Computed values

Compound, Space group, System, Functional, Remark, Result, observed
barium disilicate, "P3_121, No. 152", -, r²SCAN, -, compression modulus 76 GPa, -
VTaO5, "P2_1/c, No. 14", -, r2SCAN+U+rVV10, -, shear modulus 74 GPa; Young's modulus (Y) 187 GPa, -
In5As3P2, "C2, No. 5", -, evGW0, -, calculated band gap 0.73 eV, "In5As3P2 (alloy, F-43m): band gap 0.79 eV (film, 77 K, photoluminescence)"
RuSr24Si8O7, "P-1, No. 2", -, r2SCAN+rVV10, -, mass per unit volume 4.02 g cm⁻³; energy above the convex hull of competing phases 121 meV per atom; crystal binding energy relative to isolated atoms 4.06 eV atom⁻¹, -
thulium vanadate, "I4_1/a, No. 88", -, r²SCAN, -, ΔEf -3.30 eV atom⁻¹, -
Nb4TaCu15S20, "R3m, No. 160", "(01-15) surface plane, another cut", r²SCAN, may be polar, surface energy 0.66 J/m2, -
Si4BC4P, R3m, -, r²SCAN, -, atomic volume 10.7 Å³ per atom, -
Sc2Cs3H9, "R-3c, No. 167", -, HSE, -, calculated band gap 3.86 eV, -